First-principles data

1. LaAl2B (P6222): PBE E_f -0.17 eV atom⁻¹
2. intermetallic CaMg14Nb (P-6m2), (0001)-plane biaxial strain: -0.8%: PBEsol cell volume per atom 22.4 A^3/atom
3. InGaAl8Sb10 (Cm): PBE crystal density 4.362 g/cm3, avg. NN distance rNN 2.702 Å, unit-cell edge length a 23.02 Å, unit-cell edge length b 4.443 Å, cell parameter along the c axis 12.51 Å, conventional unit-cell parameter β 105.8 degrees
4. europium palladium platinum arsenide (EuPdPtAs2) (P4/nmm), (001)-plane biaxial strain: +3%: SevenNet-0 (machine-learned potential) cell volume per atom 20.4 A^3/atom
5. sodium thallium chloride (NaTlCl3) (Fm-3m): PBEsol (remark: without LO-TO splitting) top zone-centre optical mode 230 cm-1
6. cadmium zinc sulfide (CdZn4S5) (R3m): PET-OMAD-S (machine-learned potential) cell volume per atom 20.3 A^3/atom
7. BaTaO3 (Pm-3m), +1% biaxial strain in the (111) plane: rev-vdW-DF2 cell volume per atom 13.9 A^3/atom
8. Cd4Mg2S3Se3 (P3m1): LDA effective mass of electrons 0.12 m₀
9. molybdenum rhenium sulfide (MoReS4) (P-3m1), pressurized to 2 GPa: PBE+D3(BJ) unit-cell edge length a 3.119 Å, cell parameter along the c axis 23.46 Å, crystal density 6.899 g/cm3, avg. NN distance rNN 2.390 Å, min. S–1NN distance 2.380 Å, longest S bond length in the first coordination shell 2.411 Å
10. vacancy-ordered double perovskite SnK2Cl6 (Fm-3m), -1% strain applied along the [111] axis: PBE0@PBE computed bandgap 4.53 eV
11. lithium barium arsenide (LiBaAs) (P-6m2): PET-MAD-S 1.6 (machine-learned potential) (remark: without LO-TO splitting) top zone-centre optical mode 345 cm-1
12. L10 PdFe, pressurized to 1.5 GPa: PET-OMat-S (machine-learned potential) cell volume per atom 13.6 A^3/atom
13. Sr2TiPbO6 (I4/m): PBEsol crystal density 6.633 g/cm3, avg. NN distance rNN 2.099 Å, unit-cell edge length a 5.659 Å, cell parameter along the c axis 8.227 Å, average nearest-neighbor distance at the 6-coordinate Pb site 2.152 Å
14. ZrSiC2 (R3m), (0001)-plane biaxial strain: +4.5%: PBE0 computed direct gap Eg,dir 2.708 eV
15. palladium nickel silicide (PdNiSi4) (R-3m): MACE-MPA-0 (machine-learned potential) (remark: doubtful: it relaxed to a cell whose proportions differ from the given one's by over 8%) cell volume per atom 14.9 A^3/atom
16. Mg2Pb (P-3m1): r2SCAN crystal density 5.626 g/cm3, avg. NN distance rNN 3.169 Å, unit-cell edge length a 3.419 Å, cell parameter along the c axis 7.458 Å, average nearest-neighbor distance at the 3-coordinate Mg site 3.164 Å [expt.: Mg2Pb (antifluorite, Fm-3m): density 5.1 g/cm³]
17. VNb3C2N2 (P3m1): PBEsol unit-cell edge length a 2.935 Å, cell parameter along the c axis 11.16 Å, crystal density 7.614 g/cm3, avg. NN distance rNN 2.180 Å
18. 4H-SiC (P63mc), pressurized to 6 GPa: GFN1-xTB (tight binding) cell volume per atom 11.0 A^3/atom [expt.: SiC (R3m) at ambient pressure: volume 10.34 Å³/atom (diffraction)]
19. La2K2SiC3O12 (Pm), (001)-plane biaxial strain: +0.75%: PBEsol unit-cell edge length a 6.382 Å, unit-cell edge length b 5.331 Å, cell parameter along the c axis 8.216 Å, crystal density 3.636 g/cm3, avg. NN distance rNN 1.605 Å, min. C–1NN distance 1.272 Å
20. SrRuO3 (I4/mcm), at 5 GPa: PBEsol computed bandgap 0.00 eV [expt.: SrRuO3 (Pnma) at ambient pressure: band gap 0 eV (a metal, no gap)]
21. BaIn2Al2 (Imm2): PET-OMat-S (machine-learned potential) modulus of rigidity (Hill average) 16.28 GPa, E_VRH 43.29 GPa
22. MoSSe (P-6m2), sheared by +4.5% between the [1-100] and [0001] axes: HSE06 computed direct gap Eg,dir 1.215 eV
23. Ca2AlBiO6 (Fm-3m), at 6 GPa: SCAN cell volume per atom 11.6 A^3/atom
24. NiAs-type VP: SCAN computed bandgap 0.00 eV